With r²SCAN+rVV10, we obtain for cubic MgBa2Cl6 (space group Fm-3m, cubic) a net spin moment of 0.00 μ_B/atom.
Calculations on Eu4Be3Si3F2 (space group R3m) with r2SCAN yield a shear modulus G of 54.8 GPa and a Young modulus of 129 GPa.
With PBEsol+U+V (U and V by linear response), we obtain for monoclinic vanadium(III) oxyfluoride (space group Cm, monoclinic) (element: V) a largest magnetic moment on any atom calculated with PBEsol+U+V of 1.51 Bohr magnetons.
With r2SCAN, we obtain for KBe2H5 (space group P321) a formation energy of -0.23 eV atom⁻¹.
With r²SCAN+rVV10, we obtain for Hg2Cl (space group I4/mmm) a net spin moment of 0.00 μ_B/atom.
With r²SCAN+U, we obtain for monoclinic FeCaO2Cl (space group C2/m, monoclinic) a cell volume per atom of 16.3 Å^3/atom. In the lab, it shows a volume of 16.21 Å³/atom (diffraction).
With r2SCAN, we obtain for MnRhIr2Si2 (space group P21/m) a formation energy of -0.71 eV atom⁻¹.
With r2SCAN, we obtain for wurtz-stannite MnCu2SiSe4 a net spin moment of 0.00 μ_B/atom.
Calculations on triclinic SbI3Cl8 (space group P-1, triclinic) with r²SCAN+rVV10 yield a net spin moment of 0.00 μ_B/atom.
With r2SCAN, we obtain for hexagonal Co3ReZr2 (space group P6_3/mmc, hexagonal) a formation energy of -0.24 eV atom⁻¹.
With diffusion Monte Carlo on cohesion (with LDA's fixed nodes, against r²SCAN), we obtain for orthorhombic beryllium silicon nitride (space group Pna2_1, orthorhombic) a diffusion Monte Carlo correction to the cohesive energy of -0.05 eV atom⁻¹.
Calculations on monoclinic MoFeCl6 (space group P2, monoclinic) with r²SCAN+U+rVV10 yield a largest atomic magnetic moment of 4.03 Bohr magnetons, a magnetisation μ0M of 0.13 T and an energetic preference for ferromagnetism over the lowest-lying alternative ordering of -77.6 meV per magnetic atom.
Calculations on Rb3HgF5 (space group P63/mcm) with r²SCAN+rVV10 yield a computed Eg of 2.28 eV.
With r²SCAN+rVV10, we obtain for orthorhombic iron oxyhydroxide (space group Cmc2_1, orthorhombic) (element: Fe) a range of ⁵⁷Fe Mössbauer isomer shifts across sites of 0.06 mm/s and a ⁵⁷Fe quadrupole splitting of 0.54 mm/s.
Calculations on orthorhombic Ni2LiKO4 (space group Cmcm, orthorhombic) with r²SCAN+U yield a formation energy of -1.34 eV atom⁻¹.
Calculations on HgPtSe3 (space group R-3) with r²SCAN+rVV10 yield a gravimetric O2 uptake in the first step of 3.6 %.